formula; symmetry; system; functional; remark; highest phonon wavenumber at q = 0 (without LO–TO splitting) [cm⁻¹]; lab value
HfN; #194; at 15 GPa; GGA-PBEsol; without LO-TO splitting; 719; -
AuGa2; Fm-3m; -; RPBE; without LO-TO splitting; 127; -
rutile SnO2; #136; -; GGA-PBEsol; without LO-TO splitting; 732; highest zone-centre phonon = 777 cm⁻¹ (rutile, single crystal, B2g mode)
3C-SiC; #216; +3% uniaxial strain along [110]; GGA-PBEsol; without LO-TO splitting; 787; unstrained SiC (3C (zinc blende), F-43m): highest zone-centre phonon = 797.5 cm⁻¹ (292 K, FTIR reflectance)
SrLaScO4; #107; -; GGA-PBEsol; without LO-TO splitting; 628; -
Pt2MnGa; Fm-3m; -; GGA-PBE; without LO-TO splitting; 206; -
ordered Mg0.5Zn0.5Se; #156; -; vdW-DF-cx; without LO-TO splitting; 298; -
BiAlPAs; Pmm2; -; SevenNet-0 (machine-learned potential); without LO-TO splitting; 399; -